Simulation summary

[GGA-PBEsol] Hg1 Yb1 in Pm-3m, No. 221, Sc incorporated on the Yb sublattice, site fraction 1/16 (remark: doubtful): substitution energy = 0.3 eV
[MACE-MPA-0 (machine-learned potential)] As4 Ca2 Co1 Ni3 in C222, No. 21, Pd incorporated on the Ni sublattice (4-fold site), site fraction 1/9: substitution energy = -0.3 eV
[r²SCAN] Al1 La2 Pd6 in P-3m1, No. 164: energy of formation = -0.9 eV/atom
[r2SCAN+D3(BJ)] Al1 As4 Ga1 In2 in I-42m, No. 121, neutral antisite Ga on the Al sublattice, 40-atom supercell: computed widest gap near the Fermi level = 0.672 eV, computed gap between filled and empty levels = 0.672 eV
[GGA-PBEsol] ordered Ta0.5Nb0.5N in Imm2, No. 44, (100) surface plane, 5.8-Å-thick slab: surface energy = 3.5 J/m2
[PBEsol+U] Zn2GeO4 in R-3, In substituting for Zn (site 1 of 2), 1 in 12: computed widest gap near the Fermi level = 1.973 eV, computed gap between filled and empty levels = 0.000 eV; vs experimental value: undoped Zn2GeO4 (willemite, R-3): band gap 4.6 eV
[r2SCAN+D3(BJ)] SrBi2O4 in C2/m, Ca substituting for Bi (site 2 of 2), 1 in 8: lattice constant a = 18.82 Å, lattice constant b = 4.297 Å, lattice constant c = 5.960 Å, mean distance from the doped site to its 4 nearest neighbours = 2.277 Å, change in volume per atom = -4.199 %
[r2SCAN+D4] ordered Hg0.6Zn0.4Te in Imm2, No. 44, (100) surface plane, 4.5-Å-thick slab: computed band gap = 1.9 eV
[HSE] K2LaO6I in Fm-3m, neutral O vacancy, 40-atom cell, from the pure elements (remark: doubtful: it includes the strain energy of another functional's geometry): defect formation energy = 2.4 eV
[GGA-PBEsol] Cu1 Li4 in I4/m, No. 87: volume = 15 Å³/atom
[HISS] CdZn3Se3Te in P3m1, (11-20) surface, 6.2 Å film: electron affinity = 3.3 eV
[r²SCAN] HfTi2Sb in Cmcm, (110) surface, 7.6 Å film: mean distance to the nearest neighbour = 2.794 Å, distance between the film's outermost nuclei = 6.973 Å, shortest distance between two atoms = 2.673 Å
[r2SCAN+rVV10] double perovskite La2NiRuO6: computed widest gap near the Fermi level = 0.705 eV, computed gap between filled and empty levels = 0.290 eV
[GGA-PBEsol] Bi5 Pt1 Sr8 in I-4, No. 82, neutral Bi monovacancy (site 2 of 2), 28-atom supercell: density of states within about 0.4 eV of the Fermi level = 0.243 states/eV per atom
[GGA-PBEsol] Ba3 Ge2 Ni1 O8 in P-3m1, No. 164, F incorporated on the O sublattice (5-fold site), site fraction 1/16: lattice constant a = 5.765 Å, lattice constant c = 7.310 Å, mean distance from the doped site to its nearest neighbour = 1.945 Å, change in volume per atom = 1.869 %
[MACE-MPA-0 (machine-learned potential)] Cr2 Mn1 in P-3m1, No. 164: volume = 12 Å³/atom
[LDA] beta-silver aluminum oxide, Ga incorporated on the Al sublattice, site fraction 1/8: computed widest gap near the Fermi level = 0.671 eV, computed gap between filled and empty levels = 0.671 eV; vs experimental value: undoped AgAlO2 (Pna21): band gap 2.83 eV
[PET-OMat-S (machine-learned potential)] C4 Mo2 Nb1 Ti1 in P-1, No. 2, neutral Nb monovacancy, 32-atom supercell, referenced to the pure elements: defect formation energy = 3.6 eV
[TM] ordered Hg0.2Zn0.8S in I-4, No. 82, neutral H interstitial, 30-atom supercell: computed widest gap near the Fermi level = 1.335 eV, computed gap between filled and empty levels = 0.000 eV
[HISS] Ag2 Cl3 Na1 in I4/mmm, No. 139: computed smallest direct gap = 5.155 eV
[r²SCAN] Au5Ag2 in C2/c, (001) surface, 7.5 Å film: work function = 4.7 eV
[r²SCAN] Br6 Mn1 Tl1 V1 in P312, No. 149, neutral Br monovacancy, 27-atom supercell, referenced to the pure elements (remark: doubtful: the run may have ended in a false, metastable or unconverged electronic or spin state): defect formation energy = 1.3 eV
[r²SCAN] MgSc2SnO6 in R3, Ag substituting for Mg, 1 in 4: computed widest gap near the Fermi level = 2.811 eV, computed gap between filled and empty levels = 0.000 eV
[GGA-PBEsol] Mg2 S4 Se1 Zn3 in I-4m2, No. 119 (remark: doubtful): hole mass (harmonic mean over directions) = 0.467 m_e
[GAM] L12 FePd3: net moment = 1.1 μB/atom; vs experimental value: saturation moment per atom 1.1 μB (Cu3Au type, atomically ordered, low temperature)
[HSE12] lutetium scandate (LuScO3) in Pnma, No. 62, (100) surface plane, 11.3-Å-thick slab (remark: doubtful: it includes the strain energy of another functional's geometry): surface energy = 1.4 J/m2
[mBEEF] Ag2Cr2O7 in C2/m, V substituting for Cr, 1 in 6 (remark: doubtful: the moment doesn't fit the electron count, so bands are partly filled on this k-mesh): net spin moment of the cell = 0.597 μB, largest spin moment on one atom = 0.148 μB
[GGA-PBEsol] Lu4Al3GaC4 in Cm: bulk modulus = 114 GPa
[PET-OMat-S (machine-learned potential)] Fe4 Mn1 in R-3m, No. 166, Zn incorporated on the Mn sublattice, site fraction 1/7: substitution energy = 0.0 eV
[TM] zircon-type scandium vanadate in I41/amd, No. 141: energy of formation = -2.9 eV/atom
[PBEsol+DMFT] A15 V3Pd, Ca incorporated on the vanadium sublattice, Ca doping level: 16.7%: largest lasting moment of a d shell in the paramagnet = 1.636 μB, largest instantaneous moment of a d shell = 2.532 μB
[MACE-MPA-0 (machine-learned potential)] Rh7 Y1 in Fm-3m, No. 225, Cu incorporated on the Rh sublattice (next to 12 Rh), site fraction 1/28: substitution energy = 0.6 eV